Calculated properties

Fe2Co2MnNi in P4/mmm by MACE-MPA-0 (machine-learned potential) => elastic constant C44 128.0 GPa
Hf8Mo4CN3 in P-3m1 by PET-OMAD-S (machine-learned potential) => formation energy from the elements -0.67 eV per atom
TiV in Cmmm, on the lattice of TiNb by LDA+SOC => D(E_F) 2.523 states/eV per atom, mean Fermi speed 2.500 10⁵ m/s, maximum local spin moment 0.000 μ_B
Dy3Co9Al3Si2 in P-62m by PBE => formation energy from the elements -0.41 eV per atom
CaFeOS in Cmc21, pressurized to 4 GPa by PBE => volume per atom 16.0 Å³ per atom [expt.: CaFeOS (P63mc) at ambient pressure: volume 17.29 Å³/atom (293 K, diffraction)]
NbZrSi2O8 in I-4m2, +1.5% equibiaxial strain in (110) by PBEsol => volume per atom 10.8 Å³ per atom
B1 SrO, pressurized to 8 GPa by GW (G0W0 from PBE) => calculated lowest direct bandgap 4.969 eV [expt.: SrO (NaCl structure, Fm-3m) at ambient pressure: smallest direct gap 5.79 eV (2 K, at X)]
CeC3O6H3 in R3m, +2% equibiaxial strain in (0001) by LDA => electronic DOS in a window of about ±0.4 eV centered on the Fermi energy 0.771 states/eV per atom, spin polarization near E_F 85.41 %, maximum local spin moment 0.925 μ_B
GeCoSi in F-43m by SevenNet-0 (machine-learned potential) => compression modulus 138 GPa
InGaO3 in R32 by PBE (remark: doubtful) => hole conductivity effective mass (directional harmonic mean) 2.111 m_e
ordered TiS1.5Se0.5 in P3m1 by LDA => electronic DOS in a window of about ±0.2 eV centered on the Fermi energy 0.273 states/eV per atom
MnN in I-4m2, +0.75% biaxial strain in the (001) plane by PBE => ε_⊥ (normal to the (001) plane) -1.021 %